Benchmark for dipotassium rhodizonate (KC3O3)

Volume
- calculated, DFT (r2SCAN): 14.25 Å³/atom
- measured: 14.16 Å³/atom (100 K, diffraction)